Relaxed structures from a DFT study of Mo on Ti's site in TiO2 (I41/amd)

They can include metastable forms and reference structures, such as a clean host or a free molecule. Learned potentials proposed many of the starting structures, and made any amorphous part.

A periodic cell (MoO48Ti23, net moment 2 μB), relaxed in HSE06:
72
Lattice="0 0 9.58 -7.5551 7.5551 0 -9.4438 -1.8888 4.79" pbc="T T T"
Ti -3.797 2.841 1.185
Ti -7.553 6.612 1.186
O -5.686 2.842 1.624
O -9.445 6.611 1.613
O -7.568 2.837 3.169
O -3.822 2.83 3.213
O -11.329 6.608 3.172
O -7.555 6.618 3.166
Ti -5.655 -0.951 3.591
Ti -9.455 2.809 3.557
Ti -5.7 2.834 3.605
Ti -9.438 6.596 3.589
O -9.442 0.944 3.944
O -5.676 0.943 4.015
O -1.891 0.942 4.012
O -13.216 4.721 4.005
O -9.445 4.717 4.005
O -5.684 4.731 4.008
O -5.648 -0.951 5.562
O -9.446 -0.944 5.561
O -13.251 2.841 5.563
O -9.445 2.835 5.56
O -5.662 2.842 5.569
O -9.445 6.607 5.565
Ti -5.648 0.942 5.976
Ti -1.892 0.938 5.985
Ti -13.222 4.724 5.983
Ti -9.448 4.724 5.975
Ti -5.677 4.725 5.984
Mo -9.446 0.946 6.071
O -11.428 0.947 6.449
O -7.462 0.948 6.448
O -3.76 0.942 6.414
O -15.108 4.735 6.404
O -11.336 4.718 6.403
O -7.555 4.732 6.402
O -9.444 0.942 7.975
O -5.62 0.94 8.003
O -1.875 0.932 7.96
O -13.22 4.716 7.966
O -9.443 4.702 7.954
O -5.67 4.716 7.962
Ti -11.43 0.939 8.414
Ti -7.455 0.941 8.413
Ti -3.74 0.936 8.395
Ti -15.108 4.718 8.377
Ti -11.332 4.717 8.378
Ti -7.557 4.727 8.379
O -7.538 -0.939 8.799
O -11.339 2.826 8.799
O -7.54 2.835 8.801
O -3.757 2.834 8.806
O -11.303 6.601 8.799
O -7.546 6.614 8.797
O -11.362 0.943 10.37
O -7.54 0.946 10.368
O -3.791 0.936 10.359
O -15.113 4.727 10.354
O -11.34 4.718 10.353
O -7.566 4.727 10.355
Ti -7.538 -0.951 10.776
Ti -11.351 2.843 10.776
Ti -7.552 2.842 10.773
Ti -11.325 6.613 10.774
O -9.436 -0.935 11.188
O -5.658 -0.945 11.19
O -13.231 2.845 11.191
O -9.453 2.833 11.187
O -7.541 -0.957 12.745
O -11.347 2.836 12.745
Ti -9.428 -0.93 13.139
Ti -13.229 2.835 13.17

A periodic cell (MoO48Ti23, charge +1, net moment 1 μB), relaxed in HSE06 with forces of up to 0.15 eV/Å left:
72
Lattice="0 0 9.58 -7.5551 7.5551 0 -9.4438 -1.8888 4.79" pbc="T T T"
Ti -3.815 2.839 1.174
Ti -7.55 6.599 1.193
O -5.678 2.84 1.614
O -9.441 6.628 1.618
O -7.555 2.835 3.165
O -3.797 2.828 3.184
O -11.319 6.59 3.168
O -7.551 6.597 3.173
Ti -9.455 2.818 3.514
Ti -5.656 -0.958 3.595
Ti -5.696 2.832 3.604
Ti -9.438 6.598 3.578
O -9.438 0.955 3.947
O -5.655 0.938 4.01
O -1.883 0.932 4.018
O -13.216 4.714 4.007
O -9.44 4.692 4.042
O -5.666 4.719 4.011
O -9.446 -0.875 5.585
O -5.645 -0.948 5.564
O -13.237 2.834 5.566
O -9.448 2.765 5.608
O -5.683 2.831 5.57
O -9.448 6.612 5.581
Ti -5.627 0.938 5.966
Ti -1.882 0.964 5.99
Ti -13.224 4.723 5.983
Ti -5.681 4.722 5.982
Ti -9.451 4.799 5.995
Mo -9.441 0.99 6.068
O -11.375 0.921 6.42
O -7.518 0.916 6.42
O -3.769 0.943 6.405
O -15.114 4.748 6.402
O -11.329 4.702 6.401
O -7.569 4.715 6.405
O -9.439 0.937 7.972
O -5.64 0.943 7.975
O -1.879 0.942 7.963
O -13.216 4.712 7.957
O -9.438 4.729 7.968
O -5.671 4.727 7.962
Ti -11.421 0.934 8.414
Ti -7.46 0.935 8.422
Ti -3.742 0.933 8.393
Ti -15.109 4.716 8.378
Ti -11.331 4.72 8.378
Ti -7.556 4.736 8.382
O -7.537 -0.947 8.803
O -11.332 2.822 8.798
O -7.545 2.837 8.804
O -3.771 2.831 8.801
O -11.319 6.603 8.796
O -7.547 6.633 8.821
O -11.363 0.945 10.365
O -7.54 0.948 10.364
O -3.789 0.943 10.356
O -15.124 4.724 10.359
O -11.342 4.722 10.356
O -7.559 4.738 10.366
Ti -7.536 -0.963 10.778
Ti -7.548 2.835 10.763
Ti -11.369 2.855 10.768
Ti -11.332 6.615 10.771
O -9.441 -0.926 11.194
O -5.662 -0.943 11.191
O -13.238 2.837 11.186
O -9.453 2.839 11.186
O -11.34 2.837 12.742
O -7.539 -0.957 12.75
Ti -9.426 -0.918 13.135
Ti -13.233 2.835 13.169

A periodic cell (MoO48Ti23, charge +2), relaxed in DD-RSH-CAM with forces of up to 0.12 eV/Å left:
72
Lattice="0 0 9.58 -7.5551 7.5551 0 -9.4438 -1.8888 4.79" pbc="T T T"
Ti -3.844 2.842 1.174
Ti -7.545 6.544 1.221
O -5.664 2.842 1.616
O -9.435 6.626 1.626
O -3.755 2.828 3.144
O -7.548 2.817 3.158
O -11.325 6.597 3.164
O -7.554 6.581 3.165
Ti -9.457 2.884 3.528
Ti -5.657 -0.952 3.594
Ti -5.679 2.832 3.609
Ti -9.446 6.62 3.577
O -9.439 0.946 4.049
O -5.638 0.943 4.019
O -1.871 0.939 4.025
O -13.216 4.721 4.023
O -9.439 4.699 4.042
O -5.654 4.715 4.022
O -9.447 -0.876 5.577
O -5.676 -0.939 5.562
O -13.221 2.828 5.562
O -9.448 2.765 5.582
O -5.682 2.824 5.559
O -9.453 6.61 5.568
Mo -9.442 0.947 5.987
Ti -5.596 0.934 5.966
Ti -1.881 0.952 5.989
Ti -13.22 4.721 5.988
Ti -5.671 4.715 5.988
Ti -9.453 4.793 6.011
O -11.265 0.949 6.399
O -7.624 0.944 6.394
O -3.779 0.946 6.406
O -15.115 4.733 6.413
O -11.327 4.72 6.413
O -7.564 4.717 6.417
O -9.441 0.938 7.927
O -5.688 0.94 7.933
O -1.892 0.946 7.949
O -13.22 4.716 7.951
O -9.443 4.741 7.956
O -5.672 4.725 7.954
Ti -7.506 0.933 8.447
Ti -3.77 0.944 8.397
Ti -11.386 0.951 8.441
Ti -15.102 4.711 8.38
Ti -11.341 4.732 8.381
Ti -7.555 4.71 8.368
O -7.55 -0.945 8.814
O -11.326 2.831 8.815
O -7.559 2.838 8.816
O -3.796 2.832 8.809
O -11.337 6.616 8.811
O -7.551 6.631 8.83
O -11.351 0.943 10.349
O -7.548 0.945 10.349
O -3.774 0.953 10.348
O -15.114 4.718 10.351
O -11.339 4.727 10.35
O -7.555 4.724 10.359
Ti -7.522 -0.979 10.779
Ti -7.557 2.828 10.778
Ti -11.364 2.864 10.775
Ti -11.326 6.616 10.777
O -9.444 -0.954 11.207
O -5.662 -0.941 11.204
O -13.226 2.839 11.204
O -9.444 2.854 11.207
O -7.555 -0.95 12.742
O -11.33 2.827 12.742
Ti -9.437 -0.997 13.113
Ti -13.233 2.842 13.174

A periodic cell (MoO48Ti23, charge +1, net moment 1 μB), relaxed in DD-RSH-CAM:
72
Lattice="0 0 9.58 -7.5551 7.5551 0 -9.4438 -1.8888 4.79" pbc="T T T"
Ti -3.812 2.841 1.186
Ti -7.548 6.584 1.206
O -5.672 2.838 1.625
O -9.445 6.613 1.624
O -7.559 2.823 3.164
O -3.788 2.83 3.173
O -11.332 6.614 3.163
O -7.555 6.606 3.159
Ti -5.658 -0.95 3.595
Ti -5.687 2.831 3.608
Ti -9.452 2.903 3.557
Ti -9.443 6.632 3.577
O -5.663 0.944 4.026
O -1.878 0.948 4.021
O -13.218 4.72 4.02
O -9.442 4.731 4.013
O -5.67 4.721 4.022
O -9.439 0.948 4.073
O -9.442 -0.963 5.549
O -5.662 -0.946 5.559
O -13.231 2.832 5.56
O -5.67 2.834 5.561
O -9.447 2.852 5.552
O -9.45 6.616 5.559
Ti -5.638 0.937 5.978
Ti -1.888 0.947 5.992
Mo -9.45 0.956 5.988
Ti -13.221 4.722 5.988
Ti -5.67 4.721 5.988
Ti -9.451 4.762 5.998
O -11.353 0.946 6.424
O -7.536 0.941 6.426
O -3.774 0.947 6.417
O -15.109 4.718 6.416
O -11.332 4.731 6.416
O -7.554 4.73 6.414
O -9.446 0.939 7.902
O -9.442 4.718 7.949
O -5.655 0.936 7.962
O -1.882 0.942 7.957
O -13.22 4.717 7.955
O -5.665 4.708 7.954
Ti -7.485 0.928 8.41
Ti -3.755 0.94 8.395
Ti -11.403 0.952 8.415
Ti -15.105 4.712 8.379
Ti -11.336 4.728 8.38
Ti -7.553 4.697 8.37
O -7.55 -0.944 8.809
O -11.327 2.83 8.81
O -7.554 2.826 8.808
O -3.772 2.831 8.816
O -11.319 6.609 8.81
O -7.547 6.6 8.802
O -11.348 0.945 10.346
O -7.551 0.944 10.344
O -11.342 4.721 10.349
O -7.557 4.719 10.347
O -3.787 0.942 10.35
O -15.111 4.724 10.35
Ti -7.538 -0.963 10.779
Ti -7.553 2.832 10.775
Ti -11.352 2.854 10.777
Ti -11.332 6.614 10.778
O -9.444 -0.949 11.212
O -5.669 -0.945 11.205
O -13.221 2.842 11.206
O -9.445 2.85 11.21
O -7.555 -0.949 12.746
O -11.33 2.828 12.745
Ti -9.432 -1.016 13.148
Ti -13.228 2.836 13.174

A periodic cell (MoO48Ti23), relaxed in DD-RSH-CAM with forces of up to 0.17 eV/Å left:
72
Lattice="0 0 9.58 -7.5551 7.5551 0 -9.4438 -1.8888 4.79" pbc="T T T"
Ti -3.788 2.844 1.2
Ti -7.55 6.606 1.194
O -5.681 2.835 1.636
O -9.451 6.61 1.622
O -7.57 2.83 3.17
O -3.813 2.834 3.198
O -11.34 6.627 3.164
O -7.555 6.628 3.155
Ti -5.658 -0.949 3.598
Ti -5.689 2.829 3.61
Ti -9.451 2.898 3.573
Ti -9.438 6.634 3.577
O -5.683 0.944 4.031
O -1.888 0.96 4.013
O -13.218 4.721 4.016
O -5.682 4.729 4.02
O -9.446 4.754 3.987
O -9.437 0.949 4.072
O -9.437 -1.011 5.532
O -9.455 2.902 5.531
O -9.446 6.624 5.548
O -5.659 -0.951 5.557
O -13.236 2.839 5.558
O -5.666 2.841 5.563
Ti -5.66 0.941 5.992
Ti -1.894 0.943 5.989
Mo -9.45 0.953 5.99
Ti -13.223 4.725 5.987
Ti -9.454 4.734 5.984
Ti -5.674 4.721 5.988
O -7.485 0.939 6.444
O -11.404 0.955 6.445
O -3.761 0.951 6.429
O -15.103 4.714 6.418
O -11.338 4.736 6.418
O -7.546 4.73 6.411
O -9.447 0.936 7.902
O -9.444 4.698 7.944
O -5.633 0.936 7.988
O -1.873 0.941 7.961
O -13.22 4.718 7.96
O -5.662 4.697 7.954
Ti -7.482 0.924 8.398
Ti -3.748 0.938 8.399
Ti -11.401 0.952 8.4
Ti -15.106 4.712 8.377
Ti -11.332 4.722 8.379
Ti -7.555 4.687 8.367
O -7.547 -0.944 8.806
O -11.33 2.834 8.808
O -7.55 2.818 8.803
O -3.755 2.833 8.823
O -11.308 6.606 8.811
O -7.545 6.58 8.778
O -11.342 0.947 10.348
O -7.555 0.94 10.347
O -15.11 4.725 10.348
O -11.341 4.719 10.348
O -7.562 4.707 10.335
O -3.787 0.934 10.354
Ti -7.544 -0.954 10.779
Ti -11.346 2.847 10.779
Ti -7.55 2.837 10.777
Ti -11.329 6.618 10.78
O -9.439 -0.946 11.207
O -5.669 -0.946 11.206
O -13.219 2.841 11.206
O -9.447 2.842 11.208
O -7.555 -0.951 12.746
O -11.335 2.829 12.746
Ti -9.43 -1.019 13.157
Ti -13.224 2.831 13.176

A periodic cell (MoO48Ti23, net moment 2 μB), relaxed in DD-RSH-CAM:
72
Lattice="0 0 9.58 -7.5551 7.5551 0 -9.4438 -1.8888 4.79" pbc="T T T"
Ti -3.802 2.839 1.188
Ti -7.554 6.605 1.187
O -5.686 2.841 1.633
O -9.444 6.609 1.623
O -7.569 2.836 3.159
O -3.826 2.83 3.205
O -11.33 6.609 3.162
O -7.555 6.618 3.155
Ti -5.657 -0.95 3.592
Ti -9.454 2.813 3.564
Ti -5.697 2.834 3.606
Ti -9.441 6.599 3.587
O -9.442 0.944 3.948
O -5.676 0.942 4.027
O -1.894 0.944 4.022
O -13.217 4.721 4.015
O -9.445 4.721 4.014
O -5.685 4.731 4.019
O -9.446 -0.951 5.545
O -9.446 2.841 5.545
O -5.646 -0.952 5.553
O -13.25 2.841 5.553
O -5.661 2.841 5.559
O -9.444 6.608 5.555
Ti -5.642 0.941 5.979
Ti -1.889 0.941 5.985
Ti -13.222 4.723 5.983
Ti -9.447 4.729 5.977
Ti -5.673 4.725 5.984
Mo -9.445 0.946 6.065
O -3.759 0.942 6.423
O -15.108 4.731 6.413
O -11.335 4.72 6.413
O -7.555 4.731 6.413
O -11.435 0.947 6.462
O -7.454 0.947 6.462
O -1.874 0.934 7.949
O -9.443 4.704 7.944
O -9.444 0.942 7.964
O -5.617 0.94 7.995
O -13.221 4.717 7.954
O -5.669 4.716 7.952
Ti -11.428 0.94 8.407
Ti -7.458 0.943 8.407
Ti -3.743 0.938 8.396
Ti -15.108 4.72 8.378
Ti -11.332 4.718 8.378
Ti -7.555 4.727 8.378
O -7.536 -0.939 8.81
O -11.343 2.827 8.81
O -7.539 2.833 8.813
O -3.76 2.835 8.818
O -11.306 6.601 8.809
O -7.547 6.61 8.805
O -3.79 0.936 10.349
O -15.112 4.726 10.344
O -11.339 4.718 10.343
O -7.564 4.725 10.345
O -11.359 0.944 10.358
O -7.538 0.945 10.358
Ti -7.541 -0.95 10.776
Ti -11.349 2.841 10.776
Ti -7.555 2.838 10.775
Ti -11.328 6.611 10.774
O -9.436 -0.938 11.196
O -5.658 -0.946 11.201
O -13.231 2.843 11.201
O -9.453 2.833 11.196
O -7.542 -0.956 12.734
O -11.345 2.836 12.734
Ti -9.43 -0.931 13.144
Ti -13.227 2.835 13.171

A periodic cell (MoO48Ti23, charge +1, net moment 1 μB), relaxed in DD-RSH-CAM with forces of up to 0.11 eV/Å left:
72
Lattice="0 0 9.58 -7.5551 7.5551 0 -9.4438 -1.8888 4.79" pbc="T T T"
Ti -3.812 2.835 1.173
Ti -7.548 6.596 1.193
O -5.673 2.84 1.622
O -9.438 6.621 1.627
O -7.556 2.836 3.155
O -3.797 2.828 3.176
O -11.324 6.591 3.162
O -7.554 6.6 3.165
Ti -9.456 2.815 3.51
Ti -5.659 -0.956 3.593
Ti -5.696 2.834 3.603
Ti -9.442 6.599 3.577
O -9.439 0.96 3.945
O -5.658 0.94 4.021
O -1.89 0.932 4.028
O -13.22 4.717 4.019
O -5.669 4.722 4.021
O -9.44 4.691 4.054
O -5.646 -0.952 5.554
O -9.446 -0.873 5.575
O -13.234 2.831 5.557
O -9.447 2.752 5.599
O -5.68 2.829 5.559
O -9.445 6.61 5.571
Ti -5.625 0.935 5.965
Ti -1.884 0.965 5.99
Ti -13.221 4.72 5.986
Ti -5.676 4.721 5.983
Ti -9.447 4.803 5.996
Mo -9.44 0.99 6.069
O -11.373 0.921 6.431
O -7.515 0.916 6.43
O -3.769 0.941 6.414
O -15.113 4.742 6.412
O -11.323 4.708 6.411
O -7.566 4.72 6.415
O -13.218 4.715 7.948
O -9.442 0.937 7.961
O -5.644 0.941 7.966
O -1.884 0.943 7.953
O -9.441 4.732 7.959
O -5.673 4.729 7.952
Ti -11.424 0.934 8.414
Ti -7.461 0.936 8.421
Ti -3.748 0.935 8.392
Ti -15.11 4.718 8.378
Ti -11.335 4.72 8.379
Ti -7.556 4.738 8.383
O -7.535 -0.945 8.814
O -11.339 2.824 8.808
O -7.541 2.84 8.813
O -3.774 2.833 8.811
O -11.319 6.604 8.808
O -7.548 6.638 8.83
O -3.787 0.939 10.346
O -15.121 4.723 10.349
O -11.34 4.719 10.346
O -11.363 0.943 10.354
O -7.534 0.947 10.353
O -7.557 4.736 10.355
Ti -7.534 -0.963 10.779
Ti -7.541 2.834 10.762
Ti -11.367 2.853 10.769
Ti -11.332 6.612 10.775
O -9.441 -0.93 11.205
O -5.66 -0.948 11.201
O -13.234 2.838 11.197
O -9.447 2.839 11.193
O -7.544 -0.953 12.74
O -11.342 2.839 12.731
Ti -9.43 -0.912 13.139
Ti -13.234 2.837 13.17
